DFT results

B2NP in Cmm2, P = 4.5 GPa; GFN1-xTB (tight binding) (remark: without LO-TO splitting); highest-frequency Γ mode without LO–TO splitting: 1211 cm⁻¹
Ta3Ru2Rh2Co5 in Pmm2, (001) biaxial strain, ε = -1.5%; MACE-MPA-0 (machine-learned potential); atomic volume: 13.2 Å^3/atom
AuHgPb8 in C222, (010) biaxial strain, ε = +3%; vdW-DF-cx (remark: doubtful: it includes the strain energy of another functional's geometry); strain-induced change in total energy: 21.77 meV/atom
ordered AlSb0.25As0.75 in P3m1; DFT-PBEsol; second-order elastic constant C13: 33.85 GPa; second-order elastic constant C33: 136.5 GPa; second-order elastic constant C44: 27.85 GPa; isotropic Poisson ratio (VRH): 0.277; empirical Vickers hardness estimate: 5.234 GPa; longitudinal sound speed in the polycrystalline material: 5.395 km s⁻¹
CuZnSe2 in Pmc21, lattice parameters set to CuZnS2 values; DFT-PBEsol; mean density of states in a window of roughly ±0.2 eV centred on E_F: 0.457 states/eV per atom
TiSiO4 in Cmmm; DFT-PBE; shear modulus (VRH average): 144.7 GPa; VRH Young's modulus: 360.1 GPa
Sr2WReO6 in Fm-3m; SCAN (remark: doubtful: it includes the strain energy of another functional's geometry); E_form: -2.40 eV per atom
Al2AsSb in R3m, +2.4% biaxial strain in the (10-10) plane, other dimensions held; HSE06@PBE; computed VBM–CBM gap: 0.66 eV
Sr2ZrTaO6 in P4/mmm; DFT-PBEsol; mean density of states in a window of roughly ±0.2 eV centred on E_F: 0.173 states/eV per atom
Zn2SnS3 in P-3m1; DFT-PBEsol; mass density: 5.260 g/cm3; average nearest-neighbor distance ⟨d_NN⟩: 2.583 Å; unit-cell edge length a: 3.698 Å; c: 9.212 Å; mean distance between the zinc site and the 6 closest atoms: 2.543 Å
wurtzite ZnTe in P63mc, -3% uniaxial strain along [0001]; HSE06@PBE; computed lowest direct bandgap: 1.977 eV [measured: ZnTe (P63mc): band gap 2.3 eV (nanostructure, micro-photoluminescence of single nanowires at room temperature)]
zinc-blende InP in F-43m; GW (G0W0 from LDA); computed lowest direct bandgap: 1.236 eV [measured: band gap 1.35 eV (cubic (-43m))]
ThReB4 in Cmmm; DFT-r2SCAN; unit-cell edge length a: 7.479 Å; b-axis length: 9.571 Å; c: 3.738 Å; mass density: 11.45 g/cm3; average nearest-neighbor distance ⟨d_NN⟩: 2.029 Å; shortest Re–X distance (X in the first shell): 2.338 Å
ordered Sn0.125Si0.875C in Pm; PET-OMAD-S+D3(BJ) (machine-learned potential); bulk elastic modulus: 208 GPa
Zr2VRu3Si3 in Amm2, uniaxially strained by +1.5% along [001]; DFT-PBEsol (remark: doubtful); highest spin moment of any atom: 0.803 Bohr magnetons
AgInCuSn in Pm, uniaxially strained by -2% along [001]; DFT-PBEsol; unit-cell edge length a: 5.568 Å; b-axis length: 4.244 Å; c: 6.581 Å; mass density: 8.651 g/cm3; average nearest-neighbor distance ⟨d_NN⟩: 2.697 Å; shortest Ag–X distance (X in the first shell): 2.681 Å